Computed values

GaBP2 (P-4m2), at 15 GPa by PET-OMat-S (machine-learned potential) → cell volume per atom 14.2 Å^3/atom
rhombohedral Al$_2$Sc$_2$YP$_5$ (R3m) by MACE-MPA-0 (machine-learned potential) → cell volume per atom 18.4 Å^3/atom
CuSnS2 (P4mm) by DFT (LDA) → cell volume per atom 19.1 Å^3/atom
rhombohedral FePSe$_3$ (R$\bar{3}$), -3.6% (0001) biaxial strain by PBE+D3(BJ) (remark: doubtful) → elastic strain energy 23.84 meV/atom, mean in-plane normal stress in the tension-positive convention -6.035 GPa
SrCaHf2O6 (Amm2) by DFT (PBE) → computed electronic band gap 3.24 eV
monoclinic VCa$_2$N$_3$ (C2/c), at 6 GPa by DFT (PBEsol) → computed lowest direct band-gap energy E$_{dir}$ 1.840 eV
monoclinic TiHfSi$_2$ (P2$_1$/m), +2% (100) biaxial strain by DFT (PBEsol) → cell volume per atom 16.2 Å^3/atom
Ga2SeS, sheet, +1% biaxial strain in its plane by DFT (r2SCAN) → electron band mass 0.22 mₑ
Zr3MoN2 (Imm2) by MACE-MPA-0 (machine-learned potential) → bulk modulus K 172 GPa
trigonal Ca$_6$As$_3$Br$_2$Cl (P31m) by PBE0@PBE → computed electronic band gap 3.10 eV
trigonal W$_2$SSe$_3$ (P3m1) by DFT (PBE) → computed electronic band gap 0.81 eV
rhombohedral FeBiLaScO$_6$ (R3), +2.4% (0001) biaxial strain by hybrid DFT (HSE06) → largest local magnetic moment (spin contribution) 4.184 μ_B
rhombohedral MnW$_3$ (R$\bar{3}$m) by DFT (r2SCAN) (remark: doubtful) → total magnetic moment per atom 0.45 μB/atom
tetragonal Ti$_2$ZrPb$_3$O$_9$ (P4mm) by DFT (PBE) → a-axis lattice constant 3.916 Å, lattice parameter c 14.13 Å, ρ$_{calc}$ 7.298 g/cm³, average nearest-neighbor distance 2.034 Å, minimum first-shell distance around Pb 2.491 Å, d$_{max}$ from Pb to its first coordination shell 2.515 Å
Be2RuPt (P4/mmm), at 6 GPa by r2SCAN+rVV10 → minimum optical phonon frequency ω$_{min}$ at the Γ point (imaginary modes negative) 120.9 cm⁻¹
monoclinic FeCd$_2$AgTe$_4$ (Cm), +1% (001) biaxial strain by DFT (PBE) → total magnetic moment per atom 0.51 μB/atom
rutile MgF$_2$ (P4$_2$/mnm) by hybrid DFT (HSE06) → computed lowest direct band-gap energy E$_{dir}$ 9.348 eV [measured: band gap 12.2 eV]
GeZr2TiO8 (Pmm2), on the lattice of HfZr2TiO8 by AM05 → computed electronic band gap 1.70 eV
orthorhombic Sn$_2$CuAuPd$_4$ (Amm2) by PET-OMat-S (machine-learned potential) (remark: without LO-TO splitting) → maximum zone-center phonon frequency (no LO-TO splitting) 179 cm⁻¹
hexagonal GaPtMn (P6$_3$/mmc), uniaxially strained by +0.5% along [1$\bar{1}$00] by PET-OMat-S (machine-learned potential) → cell volume per atom 15.1 Å^3/atom [measured: unstrained GaPtMn (P63/mmc): volume 15.08 Å³/atom (diffraction)]
BaTiO3 (Amm2), +1% uniaxial strain along [010] by DFT (PBE) → static dielectric constant 118.9 [measured: unstrained BaTiO3 (orthorhombic perovskite, Amm2): static permittivity 800 (213 to 268 K, approximate, below 100 MHz)]
tetragonal Bi$_2$AlGa (P$\bar{4}$m2), uniaxially strained by -2% along [001] by DFT (LDA) → minimum optical phonon frequency ω$_{min}$ at the Γ point (imaginary modes negative) 34.05 cm⁻¹
vacancy-ordered double perovskite Cs2SnCl6 (Fm-3m) by DFT (PBE) → Poisson's ratio (Hill) 0.279, longitudinal sound velocity v$_l$ (polycrystalline) 2.139 km s⁻¹, transverse acoustic velocity v$_T$ in polycrystalline form 1.185 km s⁻¹, θ$_D$^el 120.9 K
HfZr2TiO8 (C222), +2.4% biaxial strain in the (001) plane by DFT (PBEsol) → elastic strain energy 8.318 meV/atom, mean in-plane normal stress in the tension-positive convention 4.319 GPa
Ni3AgCu2Bi2 (Pmm2), -0.8% uniaxial strain along [010] by DFT (PBE) → d$_{max}$ from Cu to its first coordination shell 2.916 Å, mean strain normal to the load axis 0.340 %
cubic ZrFeF$_6$ (Fm$\bar{3}$m) by DFT (PBE) → density of states within about 0.2 eV of the Fermi energy 0.793 states/eV per atom, spin polarisation of the electronic states near the Fermi level -100 %, largest local magnetic moment (spin contribution) 3.608 μ_B
hexagonal NbTaGa$_2$N$_4$ (P$\bar{6}$m2), P$\bar{6}$m2 site ordering, fraction of unlike pairs = 20% by DFT (PBE) → ρ$_{calc}$ 9.283 g/cm³, average nearest-neighbor distance 2.170 Å, a-axis lattice constant 2.994 Å, lattice parameter c 21.63 Å
rhombohedral FeY$_2$NaO$_6$ (R$\bar{3}$), uniaxially strained by +1.5% along [0001] by DFT (LDA) → total magnetic moment per atom 0.30 μB/atom
alpha-Sr$_3$P$_2$O$_8$, (0001) biaxial strain, ε$_∥$ = +1.6%, ε$_⊥$ = 0 by DFT (LDA) → hole effective mass m$_h$* harmonically averaged over directions 1.922 mₑ, elastic strain energy 3.955 meV/atom, mean in-plane normal stress in the tension-positive convention 3.576 GPa
GaNaSeTe, 2D slab by DFT (PBEsol) → density of states within about 0.2 eV of the Fermi energy 1.089 states/eV per atom
wurtzite InSb (P63mc) by r2SCAN+rVV10 → Voigt–Reuss–Hill shear modulus 21.83 GPa, aggregate Young's modulus Y (VRH) 56.40 GPa, C$_{11}$ 77.77 GPa, C$_{12}$ 33.41 GPa, C$_{13}$ 23.33 GPa, C$_{33}$ 91.11 GPa [measured: InSb (zincblende, F-43m): shear modulus 24.2 GPa (isotropic polycrystal average), Young's modulus 61.9 GPa (isotropic polycrystal average)]
orthorhombic TiSi$_3$O$_8$ (Immm) by PET-OMat-S (machine-learned potential) → cell volume per atom 8.7 Å^3/atom